r2SCAN predicts that NbRu₃Si₄ (No. 146) (using the NbCo₃Si₄ cell parameters) has a frequency of the lowest Γ-point optical mode (negative values denote imaginary frequencies) of 172.8 cm^-1. HSE06 predicts that BaGeP₂S₈ (No. 12) has a cell volume per atom of 24 Å3/atom. PBEsol gives BeZnSe₂ (No. 160) (remark: doubtful: it relaxed to a cell whose proportions differ from the given one's by over 8%) an average electronic part of the relative permittivity of 6.685, a n_∞ (orientational average) of 2.586 and a linear birefringence (e-ray index minus o-ray index) of 0.032. HSE06 predicts that Mg₂ZnO₃ (No. 187) ((0001) plane strained biaxially by +1%) has a theoretical energy band gap of 3.5 eV. PBE0 gives LiAgAl2Se3Te (P1) a theoretical energy band gap of 3.5 eV. HSE06 gives Mg5HgS2Te4 (P3m1) a theoretical E_g^dir of 1.543 eV. HSE06+D3 predicts that H₄SnNCl₃ (No. 146) (at 3 GPa) (remark: without LO-TO splitting) has a highest Γ-point phonon frequency of 3454 cm^-1. vdW-DF3-opt1 predicts that InGaSTe (No. 6) has a heat of formation of -0.4 eV atom⁻¹. TM predicts that AlGaS₅ (No. 82) (remark: doubtful) has a hole effective mass (harmonic mean over directions) of 0.764 m₀. r2SCAN predicts that HfRu₄Zn₂Ge (No. 123) has a unit-cell parameter a of 4.301 angstrom, a unit cell dimension c of 6.155 angstrom, a D_calc of 11.47 g/cm³ and an average nearest-neighbor distance of 2.613 angstrom. DD-PBE0 predicts that K2TlVSe4 (I-42m) (-1% uniaxial strain along [001]) has a theoretical energy band gap of 2.5 eV. vdW-DF-cx gives delafossite CoPdO₂ (No. 166) a D(E) averaged from about 0.2 eV below to about 0.2 eV above E_F of 0.201 states/eV per atom and a mean carrier speed at the Fermi energy of 4.347 10⁵ m/s. HISS+SOC predicts that BeCdO₂ (No. 31) has a theoretical E_g^dir of 3.836 eV. r2SCAN gives Cs₄Ca₂Te₃S (No. 8) (remark: without LO-TO splitting) a highest Γ-point phonon frequency of 278 cm^-1. LDA gives 3R-WS₂ ((0001) plane strained biaxially by +3%) a cell volume per atom of 18 Å3/atom. Experimentally, unstrained WS2 (R3m) has a volume of 17.74 Å³/atom (diffraction). PBEsol+SOC gives Fe₂Si (No. 164) (+1.5% shear deformation between [0001] and [11-20]) a D(E) averaged from about 0.2 eV below to about 0.2 eV above E_F of 0.589 states/eV per atom, a largest local magnetic moment (spin contribution) of 2.515 μB and a maximum on-site orbital magnetic moment (absolute value) of 0.044 μB. mBEEF predicts that TiSnS₄ (No. 82) has a cell volume per atom of 29 Å3/atom. HSE06 predicts that Zr₅TiN₆ (No. 164) has a D(E) averaged from about 0.4 eV below to about 0.4 eV above E_F of 0.300 states/eV per atom. PBEsol predicts that CuAl3As2Se2 (P-4m2) (remark: doubtful) has a static ε_r of 11. HSE06 predicts that CoPdP (No. 129) has a D(E) averaged from about 0.2 eV below to about 0.2 eV above E_F of 0.166 states/eV per atom. HSE06 predicts that NiPtCu8 (P2/m) has a theoretical energy band gap of 0.0 eV. GAM gives Zr2Pd4HgAu (Cmmm) a heat of formation of -0.5 eV atom⁻¹. HSE06 gives HfTaAl₄ (No. 216) a cell volume per atom of 16 Å3/atom. r²SCAN+D3(BJ) predicts that Pt₂Pd₂Mg (No. 71) has a cell volume per atom of 15 Å3/atom.